{"compound": "rhombohedral TiBiLa2O6", "space_group": "R3", "method": "DFT-PBEsol", "conduction-band effective mass [mₑ]": 4.70}
{"compound": "monoclinic FePO4", "space_group": "P21/c", "observed": "volume 13.69 Å³/atom (295 K, diffraction)", "method": "PBE+U", "average volume per atom [Å3/atom]": 14.4}
{"compound": "tetragonal perovskite BaTiO3", "system": "+1% biaxial strain in the (100) plane", "observed": "unstrained BaTiO3 (P4mm): electronic permittivity 5.4; unstrained BaTiO3 (tetragonal, P4mm): refractive index 2.3 (mean index)", "method": "DFT-PBEsol", "lowest zone-centre optic mode frequency (negative when imaginary) [cm⁻¹]": -166.1, "orientationally averaged electronic relative permittivity ε_r,∞": 6.100, "static refractive index n(0) averaged over directions": 2.470}
{"compound": "cubic ScN", "observed": "ScN (Fm-3m): highest zone-centre phonon 340.7 cm⁻¹ (film, spectroscopic ellipsometry)", "method": "BLYP", "remark": "without LO-TO splitting", "maximum zone-center phonon frequency (no LO-TO splitting) [cm⁻¹]": 256}
{"compound": "W3MoS3Se5", "space_group": "P3m1", "method": "PBE+D3(BJ)", "average volume per atom [Å3/atom]": 18.9}
{"compound": "tetragonal ordered Hf0.5Ti0.5C", "space_group": "P4/mmm", "method": "DFT-PBE", "formation energy [eV/atom]": -0.89}
{"compound": "monoclinic Sr2V6O13", "space_group": "Cm", "method": "PBE+U", "magnetic moment [Bohr magnetons per atom]": 0.38}
{"compound": "monoclinic Hf6CN3", "space_group": "Pm", "system": "-1.5% biaxial strain in the (100) plane", "method": "PET-OMAD-S (machine-learned potential)", "E_strain [meV per atom]": 8.606, "average in-plane stress (tensile positive) [GPa]": -6.883}
{"compound": "trigonal Cs2Sb2Fe2O7", "space_group": "P-3m1", "method": "PBE+U", "average volume per atom [Å3/atom]": 22.1}
{"compound": "Ba3BAsO3", "space_group": "P63/mmc", "method": "DFT-PBE", "theoretical E_g (direct) [eV]": 1.782}
{"compound": "cubic PbRuO3", "space_group": "Pm-3m", "system": "on the lattice of BaRuO3", "method": "DFT-PBEsol", "density of electronic states g(E) within roughly 0.2 eV on either side of the Fermi level [states/eV per atom]": 0.588, "spin polarisation near the Fermi level [%]": -3.61, "largest single-site spin moment (m_max) [Bohr magnetons]": 0.785}
{"compound": "cubic TiSiO4", "space_group": "F-43m", "method": "MACE-MPA-0+D3(BJ) (machine-learned potential)", "Voigt–Reuss–Hill shear modulus [GPa]": 25.99, "Young's modulus (Voigt–Reuss–Hill average) [GPa]": 72.10, "elastic tensor component C11 [GPa]": 127.8, "elastic tensor component C12 [GPa]": 95.70, "elastic tensor component C44 [GPa]": 35.92, "Poisson's ratio (Hill)": 0.387}
{"compound": "rhombohedral ordered Ge1.5Si1.5N4", "space_group": "R-3m", "method": "DFT-PBE", "conduction-band effective mass [mₑ]": 0.37}
{"compound": "tetragonal YInAlP3", "space_group": "I4mm", "method": "PET-OMAD-S (machine-learned potential)", "average volume per atom [Å3/atom]": 19.7}
{"compound": "geikielite (MgTiO3)", "system": "-2% biaxial strain in the (0001) plane", "method": "DFT-PBE", "E_strain [meV per atom]": 11.03, "average in-plane stress (tensile positive) [GPa]": -8.271}
{"compound": "gamma-Si3N4", "space_group": "Fd-3m", "method": "r2SCAN+D3(BJ)", "remark": "doubtful", "harmonic mean of the directional hole effective masses [mₑ]": 0.772}
{"compound": "monoclinic Fe2CoMnB4", "space_group": "Pm", "method": "DFT-PBEsol", "volumetric mass density [g/cm³]": 7.172, "mean NN distance [Å]": 1.954, "lattice constant a [Å]": 3.960, "unit-cell edge length b [Å]": 2.974, "c lattice constant [Å]": 5.285, "angle β between the conventional lattice vectors a and c [°]": 90.59}
{"compound": "monoclinic InAg7O4", "space_group": "C2/m", "method": "SevenNet-l3i5 (machine-learned potential)", "remark": "doubtful: it relaxed to a cell whose proportions differ from the given one's by over 8%", "formation energy [eV/atom]": -0.14}
{"compound": "InSb", "observed": "volume 33.98 Å³/atom (diffraction)", "method": "PET-OMat-S (machine-learned potential)", "average volume per atom [Å3/atom]": 36.5}
{"compound": "Ge2P2Te", "system": "2D sheet", "method": "DFT-PBEsol", "remark": "doubtful", "density of electronic states g(E) within roughly 0.2 eV on either side of the Fermi level [states/eV per atom]": 0.362}
{"compound": "LaBi3", "space_group": "Pm-3m", "method": "WC", "bulk modulus [GPa]": 60}
{"compound": "tetragonal CsMn2P2", "space_group": "I4/mmm", "observed": "a = 4.095, c = 14.204 Å (298 K, X-ray powder diffraction)", "method": "DFT-PBE", "lattice constant a [Å]": 3.818, "c lattice constant [Å]": 14.79, "volumetric mass density [g/cm³]": 4.694, "mean NN distance [Å]": 2.550}
{"compound": "trigonal YScAl2O6", "space_group": "P-3m1", "system": "+1.2% biaxial strain in the (10-10) plane", "method": "DFT-r2SCAN", "E_strain [meV per atom]": 2.838, "average in-plane stress (tensile positive) [GPa]": 3.736}
{"compound": "bcc Ta", "system": "at 10 GPa", "observed": "Ta (Im-3m) at ambient pressure: plasma energy 7.2 eV (295 K, Drude fit)", "method": "DFT-r2SCAN", "density of electronic states g(E) within roughly 0.2 eV on either side of the Fermi level [states/eV per atom]": 1.197, "mean magnitude of the group velocity on the Fermi surface [10⁵ m/s]": 6.534, "polarization-averaged intraband plasma energy [eV]": 9.335, "directionally averaged resistivity–mean free path product [10⁻¹⁶ Ω m²]": 4.123}
{"compound": "tetragonal Sr2NbTiO6", "space_group": "P4/mmm", "system": "at 2 GPa", "method": "DFT-PBEsol", "lattice constant a [Å]": 3.950, "c lattice constant [Å]": 7.888, "volumetric mass density [g/cm³]": 5.560, "mean NN distance [Å]": 2.116, "shortest Ti–neighbor distance in the first coordination shell [Å]": 1.958, "longest Ti bond length in the first coordination shell [Å]": 1.975}
{"compound": "rhombohedral NaBa3VO6", "space_group": "R-3c", "method": "DFT-r2SCAN", "magnetic moment [Bohr magnetons per atom]": 0.00}
{"compound": "rhombohedral Zn2SbBr", "space_group": "R-3m", "method": "MACE-MPA-0 (machine-learned potential)", "lowest zone-centre optic mode frequency (negative when imaginary) [cm⁻¹]": -56.52}
{"compound": "LiPO2", "space_group": "R-3m", "method": "HSE06@PBE", "theoretical VBM–CBM gap [eV]": 1.68}
{"compound": "orthorhombic ordered Ge0.5Si0.5O2", "space_group": "Imm2", "method": "DFT-PBEsol", "lattice constant a [Å]": 5.426, "unit-cell edge length b [Å]": 8.900, "c lattice constant [Å]": 9.377, "volumetric mass density [g/cm³]": 2.416}
{"compound": "Zr2CS MAX phase", "space_group": "P63/mmc", "method": "DFT (LDA)", "density of electronic states g(E) within roughly 0.2 eV on either side of the Fermi level [states/eV per atom]": 0.194}
{"compound": "Sr2ZrMnO6", "space_group": "P4/mmm", "method": "PW91", "remark": "not the ground state", "largest single-site spin moment (m_max) [Bohr magnetons]": 2.817}
{"compound": "tetragonal InSe", "space_group": "I4/mcm", "observed": "InSe (phase not stated): formation enthalpy -28 kcal/mol (298 K)", "method": "DFT-PBE", "remark": "doubtful: it includes the strain energy of another functional's geometry", "formation energy [eV/atom]": -0.44}